Computed values

Compound & Space group & System & Method & V/N [A^3/atom] & experiment \\
\hline
MgCoMnGeO6 & R3 & - & HSE06 & 9.7 & - \\
hexagonal Ti$_2$Ge$_3$N & P6$_3$/mmc & - & PBEsol & 14.7 & - \\
rhombohedral MnPd$_6$Bi & R-3m & - & r2SCAN & 16.1 & - \\
orthorhombic CuSi$_2$P$_3$ & Cmc2$_1$ & - & r2SCAN & 17.8 & - \\
monoclinic K$_2$CdO$_2$ & C2/c & - & r2SCAN & 19.4 & K2CdO2 (Pbcn): volume 19.20 Å³/atom (diffraction) \\
cubic CoIr$_2$Zn & Fm-3m & - & r2SCAN & 13.4 & - \\
rhombohedral NiAl$_2$SiO$_6$ & R3 & - & r²SCAN+U & 8.6 & - \\
KTmZrSe4 & P21/c & - & r²SCAN+rVV10 & 26.3 & - \\
monoclinic barium pentatitanate (BaTi$_5$O$_{11}$) & P2$_1$/c & - & r2SCAN & 11.9 & volume 11.77 Å³/atom (diffraction) \\
tetragonal Cu$_2$GaAlS$_4$ & I-4 & - & r2SCAN & 18.4 & - \\
tetragonal Ba$_2$Sc$_{12}$Pd$_{10}$CuSb$_{12}$S$_2$ & P-4m2 & - & r2SCAN & 22.6 & - \\
monoclinic TlCuMg$_{23}$Cd$_7$S$_{32}$ & Cm & - & r²SCANh & 23.1 & - \\
CuTcO4 & P63mc & - & r²SCAN+U+rVV10 & 13.2 & - \\
Ni2AsP & P21/c & - & r2SCAN & 13.4 & - \\
CaAgMo2O8 & P1 & no spin & r²SCAN+U & 13.5 & - \\
tetragonal Ti$_4$NiAg$_4$ & I4/mmm & - & r2SCAN & 16.3 & - \\